HSE06 run on PtSn4 (Ccce), +1% uniaxial strain along [100] finished: density of states within about 0.2 eV of the Fermi level = 0.235 states/eV per atom, energy relative to the unstrained cell = 0.890 meV/atom, uniaxial stress, positive in tension = 1.266 GPa
r2SCAN+SOC run on tetragonal ZrSc₄N₅ (I4/m) finished: volume = 11.5 Å³/atom
rev-vdW-DF2 run on tetragonal Zr₄CoN₅ (I4/m), spin polarisation off finished: density of states within about 0.4 eV of the Fermi level = 0.612 states/eV per atom
r2SCAN run on orthorhombic SnLa₃Mg₂ (Cmmm), uniaxial strain ∥ [010]: +2.4%, transverse dimensions constant finished: density of states within about 0.2 eV of the Fermi level = 0.923 states/eV per atom, energy relative to the unstrained cell = 3.683 meV/atom, uniaxial stress, positive in tension = 1.568 GPa
r2SCAN+D3(BJ) run on HfZrTiSe6 (Cm) finished: volume = 24.2 Å³/atom
MACE-MPA-0 (machine-learned potential) run on In2PSb (P-4m2) finished: bulk modulus = 52 GPa
HSE06+D3 run on C28H12F4N4O2S2 (P-1), at 4 GPa finished: volume = 9.5 Å³/atom; vs experimental value: C28H12F4N4O2S2 (P-1) at ambient pressure: volume 11.58 Å³/atom (298 K, diffraction)
PBEsol run on Zr8MnNi (C2/m), +0.75% uniaxial strain along [010] finished: density of states within about 0.2 eV of the Fermi level = 1.230 states/eV per atom, energy relative to the unstrained cell = 0.453 meV/atom, uniaxial stress, positive in tension = 0.968 GPa
r2SCAN-L run on trigonal Ag₂SrSeTe (P3m1) finished: hole mass (harmonic mean over directions) = 0.297 m_e
HSE06 run on monoclinic ordered PbS₀.₂₅Se₀.₅Te₀.₂₅ (C2/m), +0.75% (001) biaxial strain finished: calculated band gap = 0.84 eV
PBEsol+DMFT run on cubic PbCo₂Mn (Fm3̄m) finished: largest lasting moment of a d shell in the paramagnet = 3.669 μB, largest instantaneous moment of a d shell = 3.797 μB
PET-OMat-S+D3(BJ) (machine-learned potential) run on hexagonal ordered Li₃As₀.₅Sb₀.₅ (P6̄m2) finished: shear modulus (Hill average) = 32.08 GPa, Young's modulus (Hill average) = 73.99 GPa, elastic constant C11 = 92.87 GPa, elastic constant C12 = 19.35 GPa, elastic constant C13 = -2.19 GPa, elastic constant C33 = 104.7 GPa
BEEF-vdW run on tetragonal ordered In₀.₅Ga₀.₅As₀.₅Sb₀.₅ (P4/mmm), at a pressure of 0.5 GPa finished: volume = 24.9 Å³/atom
r2SCAN+rVV10 run on MoO₃-II, uniaxial strain ∥ [100]: +3%, transverse dimensions constant finished: energy relative to the unstrained cell = 4.470 meV/atom, uniaxial stress, positive in tension = 3.926 GPa
TM run on rhombohedral Cd₂Zr₅C₃ (R3̄m) finished: density of states within about 0.2 eV of the Fermi level = 0.489 states/eV per atom
optB88-vdW run on monoclinic AgYSSe (P2₁), at a pressure of 6 GPa finished: mean electron effective mass = 0.51 m_e
SCAN run on hexagonal Pd₂RuMg₃Si₃ (P6̄2m) finished: density of states within about 0.2 eV of the Fermi level = 0.395 states/eV per atom
rVV10 run on monoclinic C₆H₅NO₃ (P2₁/m), at a pressure of 2 GPa finished: hole mass (harmonic mean over directions) = 1.965 m_e
LDA+U run on trigonal CuEu₂H₆ (P3̄m1) finished: density of states within about 0.2 eV of the Fermi level = 0.208 states/eV per atom, spin polarisation near the Fermi level = 29.66 %, largest spin moment on one atom = 6.670 μB
PBEsol run on orthorhombic Ni₆CrTi (Pmm2) finished: formation energy = -0.24 eV/atom
r2SCAN run on L12 Cu₃Pt, -1% (110) biaxial strain (remark: doubtful) finished: mean Fermi velocity = 5.635 10⁵ m/s
BEEF-vdW run on orthorhombic CH₃Cl₃Sn (Pnma), at a pressure of 3 GPa finished: calculated band gap = 3.83 eV
MACE-MPA-0 (machine-learned potential) run on PtCu6In (P-6m2), at 10 GPa finished: volume = 12.8 Å³/atom
PET-OMat-S (machine-learned potential) run on hexagonal CoTiSi (P6̄2m), +2.25% shear deformation between [112̄0] and [0001] finished: energy relative to the unstrained cell = 2.463 meV/atom, shear stress = 2.710 GPa
HSEsol run on tetragonal Ru₄WTa₅ (P4/mmm) finished: lowest optical phonon at the zone centre (negative if imaginary) = 52.82 cm⁻¹
LDA run on orthorhombic Ga₃Co₅ (Cmmm) finished: net magnetic moment = 0.38 μB/atom
MACE-MPA-0+D3(BJ) (machine-learned potential) run on chalcopyrite AgGaS2 (I-42d), -0.8% biaxial strain in the (100) plane finished: energy relative to the unstrained cell = 0.380 meV/atom, mean in-plane stress, positive in tension = -0.365 GPa
HSE06 run on CuIn4 (Im-3m) finished: bulk modulus = 43 GPa
r2SCAN run on orthorhombic GaCu₂AgS₄ (Pmn2₁), [001] axis strained uniaxially by -2% finished: volume = 19.1 Å³/atom
HSE06 run on trigonal Si₂Ge₃C (P3m1) finished: volume = 18.0 Å³/atom
HSE06 run on orthorhombic VGeO₄ (Pmmm) finished: largest spin moment on one atom = 0.893 μB
MACE-MPA-0 (machine-learned potential) run on tetragonal Au₅Ag₃Zr₄ (I4mm) (remark: without LO-TO splitting) finished: highest zone-center phonon frequency = 191 cm-1